Computed values

formula  space group  system  method  result  experiment
BaMgF$_4$  No. 63  ε_[010] = +2%, uniaxial  r2SCAN  theoretical VBM–CBM gap 8.08 eV  unstrained BaMgF4 (Cmc21): optical gap 9.5 eV (absorption onset from transmission and excitation spectra)
Sr2CoPd3Al4  P-4m2  -  PBEsol  total magnetic moment per atom 0.00 μ_B/atom  -
C$_8$H$_6$S$_2$  No. 14  -  PET-OMat-S+D3(BJ) (machine-learned potential)  cell volume per atom 11.6 A^3/atom  volume 11.85 Å³/atom (173 K, diffraction)
Cd2Hg2ZnSe5  I-4m2  -1% uniaxial strain along [001]  N12  energy relative to the unstrained structure 0.301 meV/atom; stress along the uniaxial loading direction (positive for tension) -0.284 GPa  -
CoNi$_3$  No. 59  -  SevenNet-l3i5 (machine-learned potential)  formation energy per atom 0.01 eV/atom  -
Kr  No. 225  -  B3LYP  theoretical VBM–CBM gap 8.82 eV  Kr (solid): band gap 11.6 eV (ionization to conduction band bottom)
TaPtSi  No. 62  -  PBEsol  B$_0$ 244 GPa  -
Ti$_4$MoPt$_3$  No. 123  -  PET-OMat-S (machine-learned potential)  B$_0$ 179 GPa  -
NiAs-type VS  -  at a pressure of 7.5 GPa  r2SCAN  DOS within ~0.2 eV of E$_F$ 0.686 states/eV per atom; mean magnitude of the group velocity on the Fermi surface 3.869 10⁵ m/s  -
Ti5Cu6Al  Immm  -  optB88-vdW  theoretical VBM–CBM gap 0.00 eV  -
Ir2CoAl4  P4/mmm  -  MS1  total magnetic moment per atom 0.08 μ_B/atom  -
RuCrSb$_2$  No. 26  -  vdW-DF-C09  DOS within ~0.2 eV of E$_F$ 0.516 states/eV per atom; degree of spin polarisation around E$_F$ -23.45 %; maximum spin magnetic moment on a single atom 2.641 μB  -